LiKSe (space group P4/nmm, tetragonal) / CAM-B3LYP / theoretical smallest direct gap: 6.322 eV
Ta5C3P2 (space group R-3m, rhombohedral) / HSE06 / density of states within about 0.2 eV of the Fermi level: 0.210 states/eV per atom
AuGe4 (space group Ccce, orthorhombic) / MS-PBEl (remark: doubtful: the k-mesh, or the interpolation on it, may be too coarse) / density of states within about 0.2 eV of the Fermi level: 0.395 states/eV per atom
Sc3Ra2BaSi3H3 (space group R3, rhombohedral) / PBEsol (remark: doubtful: it relaxed to a cell whose proportions differ from the given one's by over 8%) / volume: 23.4 Å³/atom
Li2SrSe2 (space group P-3m1) / HSE03 / theoretical smallest direct gap: 4.024 eV / hole mass (harmonic mean over directions): 0.522 m_e
ordered Fe3Ga0.5In0.5 (space group P4/mmm, tetragonal) / PBEsol+DMFT / largest lasting moment of a d shell in the paramagnet: 2.076 μB / largest instantaneous moment of a d shell: 2.467 μB
Pt4Pd4Fe (space group C2/m, monoclinic) / HSE06 (remark: doubtful: it includes the strain energy of another functional's geometry) / formation energy: -0.21 eV/atom
Ba2CuOsO6 (space group I4/m), -4.5% biaxial strain in the (001) plane, other dimensions held / PBEsol (remark: doubtful) / energy relative to the unstrained cell: 57.60 meV/atom
SnIn3Cu2 (space group Cmmm, orthorhombic) / HSE06 / formation energy: 0.16 eV/atom
Ga2BeTe4 (space group I-4, tetragonal), +1% isotropic strain within the (001) plane / HLE17 / theoretical smallest direct gap: 1.558 eV
CdMg2I6 (space group C2/m, monoclinic), at 4 GPa / HSE06+D3 / theoretical smallest direct gap: 3.300 eV / hole mass (harmonic mean over directions): 0.753 m_e
ZnNi9Sb2 (space group P4/mmm, tetragonal) / LDA / density of states within about 0.4 eV of the Fermi level: 0.829 states/eV per atom / largest spin moment on one atom: 0.011 μB
C4H9N (space group P21/c, monoclinic) / r2SCAN+D3(BJ) / mean electron effective mass: 1.24 m_e
Ag4C4N4Te3S (space group Pm, monoclinic) / TASK / onset of strong absorption (10 per μm): 3.689 eV / reflectance at 589 nm: 13.32 % / refractive index at 589 nm: 2.150 / refractive index at 193 nm: 1.516 / extinction coefficient at 193 nm: 1.089
TaHfTeSSe2 (space group C2/m, monoclinic), +1.6% isotropic strain within the (010) plane / r2SCAN+D3(BJ) / theoretical band gap: 0.00 eV
Ni3CoCa2 (space group C2/m, monoclinic), uniaxial strain ∥ [010]: +1.2% / HSE06 / theoretical band gap: 0.00 eV
Ni9CrSc2 (space group P4/mmm, tetragonal) / mBEEF (remark: doubtful: the run may have ended in a false, metastable or unconverged electronic or spin state) / spin polarisation near the Fermi level: 18.97 %
MoS2 (space group P63mc, hexagonal) / rev-vdW-DF2 / volume: 17.4 Å³/atom; vs experimental value: MoS2 (R3m): volume = 17.73 Å³/atom (diffraction)
Cd6Hg2S7Se (space group P3m1, trigonal) / SCAN+rVV10 / mean electron effective mass: 0.09 m_e
Al6Se5S (space group P3m1, trigonal), at 1 GPa / r2SCAN+D3(BJ) / hole mass (harmonic mean over directions): 0.468 m_e
C7H8S (space group P21, monoclinic), at 4 GPa / HSE06+D3 / theoretical smallest direct gap: 4.497 eV
NbAlSr2O6 (space group C2/m, monoclinic), lattice parameters set to Sr2TiNbO6 values / PBEsol / bulk modulus: 141 GPa
NiCu3Ru2W2 (space group Cm, monoclinic) / r2SCAN+rVV10 (remark: doubtful: it includes the strain energy of another functional's geometry) / formation energy: 0.23 eV/atom
PtCoMn2 (space group P4/mmm, tetragonal) / r²SCAN (remark: doubtful) / mean Fermi velocity: 2.937 10⁵ m/s